Simulation summary

Q: What does rev-vdW-DF2 give for Na3Li(SO4)2·6H2O (R3c)?
A: The formation energy from the elements is -1.42 eV atom⁻¹.

Task: estimate the LAK result for farringtonite (Mg3(PO4)2).
Answer: formation energy from the elements -2.88 eV atom⁻¹
As measured, it has a formation enthalpy of -3780.7 kJ/mol, or -3.0141 eV/atom (farringtonite, 298 K).

Q: What does r2SCAN meta-GGA give for Na2SrGeS4 (R3c)?
A: The cell volume per atom is 23.3 Å3/atom.
When it is measured, the volume is 23.15 Å³/atom (296 K, diffraction).

Task: estimate the rVV10 result for InSb2S4Cl (C2/m).
Answer: unit-cell edge length a 20.031 Å, unit cell dimension b 3.937 Å, unit-cell parameter c 11.532 Å and β 117.86 degrees
Measurements on InSb2S4Cl (C2/m) find a = 19.877, b = 3.852, c = 11.484 Å (293 K, X-ray diffraction, on the paper's own axes).

Q: What does rVV10 give for TiBr2 (P-3m1, #164)?
A: The spin magnetic moment of Ti is 1.36 μ_B.

Task: estimate the r2SCAN with spin-orbit coupling result for PtAs2 (Pa-3, #205) (geometry optimized with r2SCAN).
Answer: calculated band gap 0.38 eV
As measured, PtAs2 (Pa-3) has a band gap of 0.55 eV.

Task: estimate the r2SCAN+D4 result for KFeO2 (Pbca).
Answer: unit-cell edge length a 5.541 Å, unit cell dimension b 11.132 Å and unit-cell parameter c 15.877 Å
As measured, it has a = 5.6, b = 11.26, c = 15.941 Å (320 K, neutron powder diffraction, on the paper's own axes).

Q: What does r2SCAN0 give for K3SbS4 (Cmc21)?
A: The calculated minimum direct band gap is 4.47 eV.

Task: estimate the HSE06 hybrid DFT result for γ-Ge3N4.
Answer: cell volume per atom 9.8 Å3/atom

Q: What does PBEsol, harmonic, on the crystal relaxed again in that give for monoclinic Ga2S3 (Cc, #9)?
A: The highest Γ-point phonon frequency including LO-TO splitting is 418 cm⁻¹.
In the lab, Ga2S3 (γ, F-43m) shows a zone-centre LO phonon of 10.8 THz (298 K, infrared reflectivity).

Task: estimate the HSE06+D3 result for HfPtSn (F-43m, #216).
Answer: calculated band gap 1.29 eV

Task: estimate the DFT-LDA result for Y2Fe14B (P42/mnm).
Answer: formation energy from the elements -0.04 eV atom⁻¹